DFT results

Measurements on bulk W0.5Mo0.5Se2 (alloy, P63/mmc) find a smallest direct gap of 1.6 eV (80 K, reflectance). At the LDA level, a freestanding sheet of monoclinic ordered W0.5Mo0.5Se2 (C2/m, no. 12) (2-layer) shows a theoretical smallest direct gap of 1.398 eV.

At the SevenNet-0+D3(BJ) (machine-learned potential) level, monoclinic ordered W0.5Mo0.5Te2 (Cm, no. 8) shows a shear modulus (Hill average) of 17.47 GPa, a Young's modulus (Hill average) of 46.90 GPa and a Poisson's ratio (Hill average) of 0.342.

According to LDA, the (110) surface of AuCu2Sn3 (C2/m) (4.1 Å film) has a work function of 4.5 eV.

According to AM05, triclinic Al5GaAs4Sb2 (P1, no. 1) has a formation energy of -0.3 eV/atom.

At the PBEsol level, the monoclinic In3Al2GaP3As3(010) surface (Cm, no. 8) (film thickness 18.4 Å) shows a theoretical band gap of 1.0 eV.

According to PET-OMat-S (machine-learned potential), a freestanding sheet of ordered ZrSnS2Te1.5Se0.5 has an energy of mixing from ZrSnS2Se2 and ZrSnS2Te2 as such sheets of 0.481 meV/atom.

According to PBEsol, a neutral nitrogen vacancy (V_N) (next to 1 Al and 3 Ga) in trigonal GaAl2N3 (P3m1, no. 156) (24-atom simulation cell) (remark: doubtful) has a net spin moment of the cell of 0.121 μB and a largest spin moment on one atom of 0.005 μB.

At the PBEsol level, the monoclinic FeTi2P2Cl2(010) surface (Cm, no. 8) (film thickness 8.2 Å) (remark: doubtful) shows a surface energy of 0.7 J/m2.

According to SevenNet-l3i5 (machine-learned potential), a neutral cadmium vacancy (V_Cd) in rhombohedral ordered Cd0.5Zn0.5Te (R3m, no. 160) (28 atoms per supercell, pure elements as reference) has a formation energy of 1.4 eV.

According to rev-vdW-DF2, the monoclinic LiSbSe2(010) surface (P2_1/m, no. 11) (film thickness 8.6 Å) (remark: doubtful: it includes the strain energy of another functional's geometry) has a surface energy of 0.3 J/m2.

According to SevenNet-l3i5 (machine-learned potential), a neutral oxygen vacancy (V_O) (next to 6 Mg) in rhombohedral ordered Mg0.5Zn0.5O (R-3m, no. 166) (32 atoms per supercell, pure elements as reference) has a formation energy of 6.6 eV.

At the PBE level, hexagonal Li3P shows a theoretical smallest direct gap of 2.120 eV.